First-principles data

- cubic EuSrHfZrO₆ (F-43m): PBE length of lattice vector a 8.305 Å, D_calc 7.018 g cm⁻³, nearest-neighbor distance averaged over all atoms 2.243 Å
- rutile SnO₂: LDA (remark: doubtful: it includes the strain energy of another functional's geometry) energy per atom referenced to the C2221 structure -619.7 meV atom⁻¹
- anti-NiAs-type NbN: PBE atomic volume 10.7 Å3/atom; vs measured: volume = 10.55 Å³/atom (diffraction)
- rhombohedral Sc₂AlBiO₆ (scandium aluminum bismuth oxide) (R3), -1% isotropic strain within the (0001) plane: PBEsol atomic volume 11.4 Å3/atom
- NbMnGe (P-62m): PBEsol length of lattice vector a 6.443 Å, cell length c 3.533 Å, D_calc 8.648 g cm⁻³, nearest-neighbor distance averaged over all atoms 2.481 Å; vs measured: a = 6.54, c = 3.631 Å (diffraction)
- LiMg7 (P-6m2), +0.5% biaxial strain in the (0001) plane: MEAM (force field) atomic volume 22.9 Å3/atom
- orthorhombic In₂TeS (Fmmm), +3.6% [100]/[010] shear strain: LDA energy relative to the unstrained structure 0.663 meV atom⁻¹, shear stress 0.237 GPa
- AlB2-type ScB₂, uniaxially strained by -1% along [1-100]: PBE wavenumber of the lowest-lying optical phonon at the Brillouin zone centre (negative if imaginary) 413.9 1/cm
- trigonal Sr₃GeSe (P3m1): GW (G₀W₀@PBE) calculated VBM–CBM gap 0.61 eV
- EuAu4Si2 (P42/mmc): PBE+U atomic volume 19.5 Å3/atom
- rhombohedral GaAlO₃ (gallium aluminum oxide) (R32): LDA calculated direct band gap 4.017 eV; vs measured: GaAlO3 (alloy, R-3c): band gap = 6.45 eV (film, XPS energy-loss onset)
- hexagonal TaSiC₂ (P6₃mc), pressurized to 12 GPa: WC DOS at the Fermi level 0.360 states/eV per atom
- 4H-SiC, +1% isotropic strain within the (0001) plane: PET-OMAD-S (machine-learned potential) atomic volume 10.5 Å3/atom; vs measured: unstrained SiC (R3m): volume = 10.35 Å³/atom (diffraction)
- monoclinic Sr₂HfTaO₆ (strontium hafnium tantalum oxide) (C2/m): MACE-MPA-0 (machine-learned potential) bulk modulus B 157 GPa
- MnCoNi2 (C2/m): PBE (remark: doubtful) atomic volume 11.4 Å3/atom
- tetragonal TaNbSe₅ (tantalum niobium selenide) (I4mm): MACE-MPA-0 (machine-learned potential) atomic volume 40.5 Å3/atom